We ran DFT-r2SCAN on Y<sub>2</sub>AsSb (space group P3m1, #156) (at 3 GPa) and found that its calculated E<sub>g</sub> is 0.00 eV.
We ran DFT-r2SCAN on Chevrel-phase Mo<sub>3</sub>S<sub>4</sub> (+4.5% shear strain between [11-20] and [0001]) and found that its total energy per atom referenced to zero strain is 4.457 meV/atom and its shear stress τ is 1.697 GPa.
When PbZrP<sub>2</sub>O<sub>8</sub> (space group C2/m, #12) is calculated with DFT-r2SCAN, the calculated E<sub>g</sub>^dir is 4.761 eV.
When CoSnO<sub>3</sub> (space group R-3, #148) (-1% uniaxial strain along [0001]) is calculated with DFT-r2SCAN, the volume per atom is 11.3 A^3/atom.
When C<sub>10</sub>H<sub>12</sub>N<sub>2</sub>O<sub>8</sub>S<sub>2</sub> (space group P-1, #2) (at 2 GPa) is calculated with r2SCAN+D3(BJ), the largest H–ligand distance in the first coordination shell is 1.080 Å and the volume change is -8.821 %.
When Mg2CoPN4 (space group I-42m) is calculated with DFT-PBEsol, the crystallographic density D<sub>x</sub> is 3.719 g cm⁻³, the average nearest-neighbor distance ⟨d<sub>NN</sub>⟩ is 1.796 Å, the a is 4.362 Å, the cell length c is 9.130 Å and the avg. NN distance at the Co site (4 neighbors) is 1.961 Å.
We ran SevenNet-0 (machine-learned potential) on La<sub>5</sub>Sn<sub>2</sub>O<sub>12</sub> (space group C2/m, #12) and found that its polycrystalline shear modulus in the Voigt-Reuss-Hill approximation is 44.15 GPa, its Young's modulus (Voigt–Reuss–Hill average) is 118.2 GPa, its isotropic Poisson ratio (VRH) is 0.339, its longitudinal acoustic velocity (polycrystalline average) is 5.456 km/s, its polycrystalline transverse sound velocity is 2.694 km/s and its Debye temperature from elastic constants is 356.2 K.
We ran DFT-PBEsol on Cu<sub>2</sub>B<sub>2</sub>S<sub>3</sub>Se (space group Pc, #7) (+3% uniaxial strain along [100], other dimensions held) and found that its strong-absorption onset (α = 10 μm⁻¹) is 2.657 eV, its reflectivity at 589 nm is 31.30 %, its refractive index at 589 nm is 3.539, its extinction coefficient k at 589 nm is 0.037, its refractive index at 193 nm is 2.751 and its extinction coefficient k at 193 nm is 1.717.
We ran vdW-DF-cx on Cs<sub>3</sub>Ag<sub>2</sub>I (space group P4/mmm, #123) (+3% uniaxial strain along [100], other dimensions held) and found that its calculated E<sub>g</sub> is 0.45 eV.
We ran r2SCAN+D3(BJ) on C<sub>20</sub>H<sub>14</sub>F<sub>4</sub>O<sub>4</sub> (space group P-1, #2) (at 0.5 GPa) (remark: doubtful: two programs disagree under rVV10) and found that its b-axis lattice constant is 10.05 Å.
When HfNb<sub>4</sub>C<sub>5</sub> (space group R-3m, #166) is calculated with DFT-r2SCAN, the electronic density of states near the Fermi level (within about 0.2 eV) is 0.264 states/eV per atom.
When KInPo (space group P21/m) is calculated with DFT-PBEsol, the a is 4.515 Å, the b-axis lattice constant is 5.386 Å, the cell length c is 9.714 Å, the crystallographic density D<sub>x</sub> is 5.244 g cm⁻³, the average nearest-neighbor distance ⟨d<sub>NN</sub>⟩ is 3.171 Å and the angle between the a and c axes of the conventional cell is 103.4 deg.
When wurtzite GaAs (space group P63mc) is calculated with bond-order (force field), the volume per atom is 22.7 A^3/atom. When GaAs (F-43m) is measured, the volume is 22.59 Å³/atom (diffraction).
When InAl<sub>5</sub>As<sub>4</sub>P<sub>2</sub> (space group P3m1, #156) (at 2 GPa) is calculated with DFT-PBEsol, the volume per atom is 22.3 A^3/atom.
We ran DFT-HSE06 on tetragonal Ge2Pd2U (space group I4/mmm) (remark: not the ground state; doubtful) and found that its volume per atom is 18.7 A^3/atom.
We ran rVV10 on C<sub>6</sub>H<sub>9</sub>N<sub>3</sub>S<sub>2</sub> (space group P2<sub>1</sub>, #4) (at 0.5 GPa) and found that its volume per atom is 10.9 A^3/atom.
When MoWO<sub>6</sub> (space group P4mm, #99) (-2.4% uniaxial strain along [110]) is calculated with DFT-PBEsol (remark: doubtful: two programs disagree under PBEsol), the hole conductivity effective mass (directional harmonic mean) is 2.605 m₀ and the total energy per atom referenced to zero strain is 11.88 meV/atom.
When Cu2TiSe2Te (space group Imm2) (+3% biaxial strain in the (001) plane) is calculated with SCAN+rVV10 (remark: doubtful), the electron effective mass is 1.29 m₀.
When rhombohedral BeHgS4Zn2 (space group R3m) is calculated with DFT-PBEsol, the Debye temperature from elastic constants is 306.6 K.
When chalcopyrite LiGaTe2 (space group I-42d) is calculated with rSCAN, the volume per atom is 30.1 A^3/atom.
We ran WC on AlGaN2 (space group P3m1) (P3m1 order with 38% unlike pairs) (remark: doubtful: it includes the strain energy of another functional's geometry) and found that its configurational energy relative to the ordered P3m1 structure containing 25% unlike pairs is 0.062 meV/atom.
When 1T-HfS2 (space group P-3m1) is calculated with DFT (LDA), the hole conductivity effective mass (directional harmonic mean) is 0.779 m₀.
When Sr<sub>2</sub>Sc<sub>2</sub>O<sub>5</sub> (space group P4/mmm, #123) (-3% uniaxial strain along [100]) is calculated with DFT-HSE06, the volume per atom is 14.5 A^3/atom.
When CdGa<sub>2</sub>O<sub>4</sub> (space group P-42m, #111) is calculated with RPA@r2SCAN, the ΔH<sub>f</sub> is -1.79 eV/atom. Experimentally, CdGa2O4 (Fd-3m) has a formation enthalpy of -324.1 kcal/mol (298 K).
We ran DFT-PBEsol on MnSnCl<sub>6</sub> (space group P312, #149) (on the lattice of MgSnCl6) and found that its bulk modulus is 36 GPa.
When RbGaBr<sub>6</sub> (space group P1, #1) is calculated with WC (remark: doubtful), the hole conductivity effective mass (directional harmonic mean) is 3.228 m₀.
We ran DFT-r2SCAN on Ru3PtNiAl5 (space group P4mm) (+1.5% shear strain between [001] and [100]) and found that its average nearest-neighbor distance ⟨d<sub>NN</sub>⟩ is 2.541 Å, its smallest first-neighbour distance of platinum is 2.646 Å and its largest Pt–ligand distance in the first coordination shell is 3.004 Å.
We ran DFT-r2SCAN on Ti2FeCu (space group P4/mmm) and found that its ΔH<sub>f</sub> is -0.12 eV/atom.
When Hf<sub>3</sub>ZrO<sub>8</sub> (space group P-4m2, #115) (-3% biaxial strain in the (001) plane) is calculated with DFT-r2SCAN, the strain component in the direction normal to (001) is 1.570 %.
When BaYNaSe3 (space group Cmcm) is calculated with MACE-MPA-0 (machine-learned potential), the lowest zone-center optical phonon frequency (negative if imaginary) is 42.27 cm-1.
We ran PET-OMAD-S+D3(BJ) (machine-learned potential) on InGa<sub>2</sub>S<sub>3</sub> (space group C2/m, #12) and found that its lowest zone-center optical phonon frequency (negative if imaginary) is 54.14 cm-1.
When Pt3Ni5Ge3Si5 (space group Cm) (at 3 GPa) is calculated with r2SCAN+rVV10, the calculated E<sub>g</sub> is 0.00 eV.